{"formula": "Al1 Sc3", "sg": "P6_3/mmc, hexagonal", "xc": "r²SCAN", "formation energy per atom [eV/atom]": -0.29}
{"formula": "C39 Nb34 Yb6", "sg": "I4/m, tetragonal", "xc": "r²SCAN", "calculated density [g/cc]": 8.37, "E_hull (compound itself excluded from the hull) [meV atom⁻¹]": 18, "atomization energy per atom [eV/atom]": 7.28, "density of states at the Fermi level [per eV per atom]": 0.37}
{"formula": "(10-11)-oriented Ag2 B2 Mg1 Na1 Pt6 surface", "sg": "P6/mmm, hexagonal", "xc": "r²SCAN", "vacuum work function [eV]": 4.53}
{"formula": "WO3", "sg": "Cc", "observed": "WO3 (P21/c): volume = 13.24 Å³/atom (diffraction)", "xc": "r²SCAN+U", "mean atomic volume [Å^3/atom]": 16.9}